crystal	symmetry	system	functional	remark	result	observed
Sc3RuRh2Ga3	P-62m	-	r²SCAN	-	formation energy -0.8 eV per atom	-
C18H12CuS12	P-1	(010)-plane biaxial strain: -0.75%	PBEsol+DMFT	-	largest lasting moment of a d shell in the paramagnet 0.119 μB; largest instantaneous moment of a d shell 0.454 μB; mass enhancement of the quasiparticles 1.063	-
Fe2TlSe2	I4/mmm	-	GGA-PBEsol	-	volume 20 Å³ per atom	-
CaNbS3	Pm-3m	-	GGA-PBEsol	-	computed band gap 0.0 eV	-
zinc-blende BeSe	F-43m	-1% biaxial strain in the (111) plane	r²SCAN	-	electron effective mass 0.34 electron masses	-
Sr2SnO4	P2_1/c	uniaxial strain ∥ [010]: +0.8%	GGA-PBEsol	-	computed smallest direct gap 2.375 eV	unstrained Sr2SnO4 (Cmce): optical gap 4.6 eV (roughly, at an unstated temperature, by optical absorption)
C17H10FN3O2	P-1	-	evGW0@r2SCAN	-	computed smallest direct gap 4.367 eV	-
SnVMoS6	P3m1	-	r2SCAN+SOC	-	density of states within about 0.2 eV of the Fermi level 0.288 states/eV per atom; largest spin moment on one atom 1.294 μB; largest orbital moment on one atom, in size 0.018 μB	-
Li2UO3	C2/m	-	r²SCAN	doubtful	density of states within about 0.4 eV of the Fermi level 0.298 states/eV per atom; spin polarisation near the Fermi level 99.99 %	-
Mg2Hg2ZnTe5	I-4m2	(001)-plane biaxial strain: -1%	r²SCAN	-	strain normal to the (001) plane 1.291 %	-
RuCuAl4	C2/m	-	HSE	-	formation energy -0.4 eV per atom	-
HfTi2PdNi3As4	Pm	-	GGA-PBEsol	-	volume 15 Å³ per atom	-
Gd4PtHg2Ga	Pmmm	-0.75% uniaxial strain along [010]	GGA-PBEsol	-	longest distance from Gd to its first shell of neighbours 3.611 Å; mean transverse strain 0.282 %	-
Ba2Mg5Si3	P4mm	-	GGA-PBEsol	-	computed band gap 0.0 eV	-
MnIrPt6	I4/mmm	(001)-plane biaxial strain: -1.2%	HISS	-	density of states within about 0.4 eV of the Fermi level 0.480 states/eV per atom; spin polarisation near the Fermi level -7.61 %; largest spin moment on one atom 4.577 μB	-
MgLa3Fe	Pm-3m	-	rSCAN	-	formation energy 0.1 eV per atom	-